We ran PBE on CdPbS2 [#166] and found that its shear modulus (VRH average) is 23.71 GPa, its E_VRH is 63.07 GPa, its stiffness matrix element C11 is 91.69 GPa, its stiffness matrix element C12 is 48.31 GPa and its stiffness matrix element C13 is 45.81 GPa.
We ran PET-MAD-S 1.6 (machine-learned potential) on GeNb3C3Sn [#6] and found that its shear modulus (VRH average) is 29.66 GPa and its E_VRH is 81.18 GPa.
When zinc-blende SnGe is calculated with PET-OMat-S (machine-learned potential), the shear modulus (VRH average) is 27.00 GPa, the E_VRH is 67.06 GPa and the energy relative to the C2/m phase is -103.6 meV/atom.
When ScIn5N6 [#157] is calculated with PBEsol, the shear modulus (VRH average) is 50.41 GPa, the E_VRH is 134.8 GPa, the stiffness matrix element C11 is 212.2 GPa, the stiffness matrix element C12 is 111.7 GPa and the stiffness matrix element C13 is 97.09 GPa.
We ran GFN1-xTB (tight binding) on α-germanium and found that its shear modulus (VRH average) is 32.73 GPa, its E_VRH is 84.84 GPa, its stiffness matrix element C11 is 103.8 GPa, its stiffness matrix element C12 is 52.21 GPa, its stiffness matrix element C44 is 38.37 GPa and its Poisson's ratio (Hill) is 0.296. When Ge (Fd-3m) is measured, the shear modulus is 56.6 GPa (diamond, isotropic polycrystal average), the Young's modulus is 138 GPa, the C11 is 128.9 GPa (single crystal, 298 K), the C12 is 48 GPa (single crystal, 300 K), the C44 is 67.1 GPa (single crystal, 298 K) and the Poisson's ratio is 0.26 (296 K).
We ran MACE-MPA-0 (machine-learned potential) on Hg4CdS5 [#119] and found that its shear modulus (VRH average) is 14.98 GPa, its E_VRH is 40.77 GPa, its stiffness matrix element C11 is 75.75 GPa, its stiffness matrix element C12 is 27.55 GPa, its stiffness matrix element C13 is 43.92 GPa and its stiffness matrix element C33 is 58.19 GPa.
When omega-phase titanium is calculated with CHGNet 0.3.0 (machine-learned potential), the shear modulus (VRH average) is 3.72 GPa, the E_VRH is 10.95 GPa, the structural energy difference ΔE relative to the hcp phase is 31.42 meV/atom, the Poisson's ratio (Hill) is 0.473, the polycrystalline longitudinal sound velocity is 3.965 km s⁻¹ and the polycrystalline transverse sound velocity is 0.902 km s⁻¹. In experiments on it, the shear modulus is 60 GPa (polycrystal, resonant ultrasound) and the Young's modulus is 152 GPa (polycrystal, resonant ultrasound). In experiments on Ti (P63/mmc), the Poisson's ratio is 0.34 (>99% purity), the longitudinal speed of sound is 5.99 km/s (298 K) and the transverse speed of sound is 3.12 km/s.
When Ni9Pt2Co [#65] is calculated with PET-OMat-S (machine-learned potential), the shear modulus (VRH average) is 89.52 GPa and the E_VRH is 234.1 GPa.